Calculations on Hf2SnSe4Te2 (#12) with HSE06+D3(BJ) yield a volume of 26.0 Å³ per atom. With G0W0+BSE, we obtain for MgHgO2 (R-3m) (at 8 GPa) (remark: doubtful: the reference from which the result counts may be unsound) a binding energy of the lowest direct exciton of 0.402 eV. With r2SCAN+SOC, we obtain for LaGa6AlN8 (#111) a volume of 12.3 Å³ per atom. Measurements on Sr4Bi2O (I4/mmm) find a = 4.995 Å (single crystal, 298 K, single-crystal X-ray diffraction). Calculations on Sr4Bi2O (#139) with HSE06 yield a density of 5.893 g/cm³, a mean distance to the nearest neighbour of 2.888 Å, a lattice constant a of 5.015 Å, a lattice constant c of 17.58 Å and a mean distance from Sr to its nearest neighbour of 2.723 Å. With PBEsol, we obtain for Co4HfGa3 (Im-3m) a bulk modulus of 187 GPa. Calculations on Al4P2AsSb (#25) with r2SCAN yield a volume of 23.1 Å³ per atom. As measured, AgInTe2 (I-42d) has a smallest direct gap of 1.12 eV (300 K, absorption). Calculations on AgInTe2 (#121) with DD-r2SCANH yield a theoretical smallest direct gap of 1.980 eV. Calculations on MgTlBiCl6 (#149) (-1.2% biaxial strain in the (11-20) plane) with PBEsol yield an energy relative to the unstrained cell of 0.547 meV/atom and a mean in-plane stress, positive in tension of -0.241 GPa. With HSE06, we obtain for Ti2NiGa (P4/mmm) an energy of formation of -0.36 eV per atom. Calculations on HfTa3Ti6Ir2 (R3m) with MACE-MPA-0 (machine-learned potential) yield a volume of 17.1 Å³ per atom. With LDA, we obtain for O (#67) a volume of 10.5 Å³ per atom. With OFR2, we obtain for BaCu2Si (#194) a density of states within about 0.2 eV of the Fermi level of 0.400 states/eV per atom. With MACE-MPA-0 (machine-learned potential), we obtain for NiAg8 (#139) a lowest optical phonon at the zone centre (negative if imaginary) of 75.27 cm⁻¹. With HSE06, we obtain for Ag2Ga2GeO6 (#12) a lowest optical phonon at the zone centre (negative if imaginary) of 65.16 cm⁻¹. Calculations on Sr6Ir3Zn2Cd (#8) with SCAN+rVV10 (remark: doubtful: it includes the strain energy of another functional's geometry) yield an energy of mixing from Sr2IrZn and Sr2IrCd in the R3m structure of 0.339 meV/atom. With r2SCAN, we obtain for Cs2CaGeCl6 (Fm-3m) a mean electron mass of 0.58 electron masses.